Calculated properties

Within GGA-PBE, TiTaNbCo9 (space group P4mm) is found to have an electronic density of states near the Fermi level (within about 0.4 eV) of 1.193 states/eV per atom.
Within GGA-PBEsol, W3MoS8 (space group Imm2) (+2.25% shear strain between [100] and [010]) is found to have a theoretical min. direct gap of 1.501 eV. When Mo0.25W0.75S2 (alloy, P63/mmc) is measured, the optical gap is 1.9 eV (1 layer, reflectance contrast at room temperature).
Pb2SSe (space group R-3m) was studied in PW91, where its theoretical bandgap equals 0.49 eV. As measured, PbS0.5Se0.5 (alloy, Fm-3m) has a band gap of 0.33 eV (300 K).
AuCrS2 (space group R-3m) was studied in GGA-PBE, where its total magnetic moment per atom equals 0.00 μ_B/atom.
Within PBE+SOC, Ti2NbTa2Si5 (space group R3m) (remark: doubtful: it includes the strain energy of another functional's geometry) is found to have a formation enthalpy of -0.25 eV per atom.
Zr3Cu (space group Pm-3m) (-1.5% axial strain in the [111] direction) was studied in GGA-PBEsol, where its average volume per atom equals 19.1 Å³/atom.
ordered Hf0.5Ti0.5O2 (space group C2) (ε_biax = +2% in the (001) plane) was studied in GGA-PBEsol, where its length of lattice vector a equals 5.597 angstrom, its lattice parameter b equals 5.604 angstrom, its c equals 5.590 angstrom, its mass per unit volume equals 6.295 g/cc, its mean nearest-neighbour distance equals 1.924 angstrom and its d_min(Ti–first shell) equals 1.865 angstrom. Experimentally, unstrained Hf0.5Ti0.5O2 (Pbcn) has a density of 7.21 g/cm³.
Within GGA-PBE, SnPb3Se4 (space group Cmmm) is found to have a length of lattice vector a of 8.727 angstrom, a lattice parameter b of 12.34 angstrom, a c of 4.360 angstrom, a mass per unit volume of 7.473 g/cc, a mean nearest-neighbour distance of 3.067 angstrom and a d_min(Se–first shell) of 3.050 angstrom.
Within PET-MAD-S 1.6 (machine-learned potential), Li2Ca2SbAs (space group Pmm2) is found to have an average volume per atom of 23.5 Å³/atom.
Within HSE06@PBE, InGa4AlN6 (space group Cm) is found to have a theoretical bandgap of 2.94 eV.
Within PBE+D3(BJ), calcite-type NaNO3 ((0001)-plane biaxial strain: +1.5%, cell clamped out of plane) is found to have a strain-induced change in total energy of 1.461 meV/atom and a direction-averaged in-plane stress σip (positive for tension) of 1.191 GPa.
Sn5Si3 (space group Cm) (+0.75% shear strain between [010] and [001]) was studied in r²SCAN, where its mean nearest-neighbour distance equals 2.631 angstrom, its d_min(Si–first shell) equals 2.586 angstrom and its distance from silicon to the furthest atom in its first coordination sphere equals 2.668 angstrom.
Within PET-OMat-S (machine-learned potential), Fe4Co3Pt (space group P4/mmm) (+2% biaxial strain in the (100) plane, other dimensions held) is found to have a strain-induced change in total energy of 10.45 meV/atom and a direction-averaged in-plane stress σip (positive for tension) of 6.704 GPa.
Within PET-MAD-S 1.6 (machine-learned potential), RuAl2 (space group Fddd) (+2% uniaxial strain along [100], other dimensions held) is found to have a lowest q = 0 optical phonon frequency ν_opt (minus sign if imaginary) of 115.9 cm^-1.
Hf2Ti3CN4 (space group R3m) ((0001)-plane biaxial strain: -3%, cell clamped out of plane) was studied in GGA-PBE, where its electronic density of states near the Fermi level (within about 0.2 eV) equals 0.339 states/eV per atom, its strain-induced change in total energy equals 39.56 meV/atom and its direction-averaged in-plane stress σip (positive for tension) equals -21.06 GPa.
Within LDA, wurtzite InP is found to have an elastic Debye temperature θD of 298.2 K. In the lab, InP (zincblende, F-43m) shows a Debye temperature of 420 K (273 K, calorimetric).
BaSe3 (space group P-421m) (-3% axial strain in the [100] direction) was studied in GGA-PBEsol (remark: without LO-TO splitting), where its highest phonon wavenumber at q = 0 (without LO–TO splitting) equals 246 cm^-1.
Within CHGNet 0.3.0+D3(BJ) (machine-learned potential), zinc-blende CuCl (space group F-43m) (remark: without LO-TO splitting) is found to have a highest phonon wavenumber at q = 0 (without LO–TO splitting) of 203 cm^-1. In experiments on it, the highest zone-centre phonon is 166 cm⁻¹ (4.2 K, inelastic neutron scattering).
Within r²SCAN, Ca2TiRuO6 (space group I4/m) is found to have an average volume per atom of 11.3 Å³/atom.
Within GGA-PBEsol, Rb2VPAs (space group Immm) is found to have a length of lattice vector a of 4.734 angstrom, a lattice parameter b of 4.891 angstrom, a c of 11.80 angstrom, a mass per unit volume of 3.982 g/cc and a mean nearest-neighbour distance of 2.751 angstrom.
Within SevenNet-0 (machine-learned potential), Sn7Si (space group P3m1) (+1.5% biaxial strain in the (0001) plane) is found to have a strain-induced change in total energy of 2.937 meV/atom and a direction-averaged in-plane stress σip (positive for tension) of 0.895 GPa.
antifluorite K2O (space group Fm-3m) was studied in GGA-PBE, where its average volume per atom equals 22.7 Å³/atom. When K2O (Fm-3m) is measured, the volume is 22.22 Å³/atom (diffraction).
Within WC, Sr2PbZrO6 (space group Fm-3m) is found to have a directional harmonic mean hole mass ⟨1/mh*⟩⁻¹ of 1.298 m_0.
Within SevenNet-l3i5 (machine-learned potential), ordered PdGe0.25Si0.75 (space group Pm) (ε_biax = -3% in the (010) plane) is found to have a strain-induced change in total energy of 8.873 meV/atom and a direction-averaged in-plane stress σip (positive for tension) of -2.936 GPa.